Calculated properties

## ordered Al<sub>0.8</sub>Ga<sub>0.2</sub>N (Immm), (001)-plane biaxial strain: -3.6%
revPBE0+SOC results
calculated minimum direct band gap: 5.264 eV

## RbHgScF6 (P312), -1.2% uniaxial strain along [11-20]
HSE results
calculated minimum direct band gap: 5.417 eV

## As3 B2 Ga1 (P3m1)
HISS results
calculated minimum direct band gap: 1.632 eV

## ordered Ga<sub>0.5</sub>Al<sub>0.5</sub>N (Cm), +0.75% uniaxial strain parallel to [100]
DD-r²SCANH results
calculated minimum direct band gap: 4.988 eV

## Cd3SnSe4 (I-42m)
r²SCAN+SOC results
calculated minimum direct band gap: 1.723 eV

## rubidium gold bromide (Rb<sub>2</sub>AuBr) (R-3m), constrained to the Rb<sub>2</sub>AuCl lattice
r²SCAN+D4 results
calculated minimum direct band gap: 3.354 eV

## Al3 B1 P4 (Pmm2)
M05 results
calculated minimum direct band gap: 2.620 eV

## ordered Mg<sub>0.25</sub>Hg<sub>0.75</sub>Te (R3m)
HSE results
calculated minimum direct band gap: 0.387 eV

## δ-gallium selenide (P6<sub>3</sub>mc), -1% uniaxial strain parallel to [1-100]
r²SCAN0 results
calculated minimum direct band gap: 2.849 eV
experimental value: GaSe (P63mc): band gap = 3.5 eV (film, 1 layer, 77 K, scanning tunnelling spectroscopy)

## ordered Ba<sub>0.25</sub>Sr<sub>0.75</sub>O (Pm-3m)
DFT-LDA results
calculated minimum direct band gap: 2.346 eV

## CsRbLi4BiSb (Pmm2), at 8 GPa
r²SCAN results
calculated minimum direct band gap: 1.427 eV

## lithium antimonide (Li<sub>3</sub>Sb) (Pm-3n)
HSE results
calculated minimum direct band gap: 0.915 eV
experimental value: Li3Sb (Fm-3m): smallest direct gap = 3.1 eV (film, optical)

## At3 Br1 Hf4 N4 (Fmm2)
optB86b-vdW results
calculated minimum direct band gap: 1.245 eV

## Au1 La2 Li1 O2 Te2 (P-4m2), (001)-plane biaxial strain: +1.5%
HISS results
calculated minimum direct band gap: 2.509 eV
strain energy per atom: 3.793 meV per atom
mean in-plane stress (negative in compression): 1.835 GPa

## Mg6 S5 Te1 (Cm)
HSE results
calculated minimum direct band gap: 2.673 eV

## As1 Cd2 O6 Y1 (R3)
TASK results
calculated minimum direct band gap: 3.443 eV

## α-SrSiO3 (C2/c), +2.4% biaxial strain in the (001) plane
GGA-PBEsol results
calculated minimum direct band gap: 4.633 eV

## β-krypton difluoride (P4<sub>2</sub>/mnm), at 1.5 GPa
r²SCAN results
calculated minimum direct band gap: 3.406 eV

## Zr3GeO8 (I-42m)
ωB97X results
calculated minimum direct band gap: 11.19 eV

## Br1 Cs1 F2 (Pnnm)
TASK results
calculated minimum direct band gap: 4.574 eV

## tin mercury selenide (SnHgSe<sub>2</sub>) (P6<sub>3</sub>mc)
HISS+SOC results
calculated minimum direct band gap: 1.302 eV

## wurtz-stannite MgCu<sub>2</sub>SiSe<sub>4</sub>, +2.4% uniaxial strain parallel to [010]
HISS+SOC results
calculated minimum direct band gap: 2.536 eV

## B2 N1 P1 (P-4m2)
GW (G0W0 from r²SCAN) results
calculated minimum direct band gap: 2.417 eV

## wurtsalt ZnZrN<sub>2</sub>
B1WC results
calculated minimum direct band gap: 3.940 eV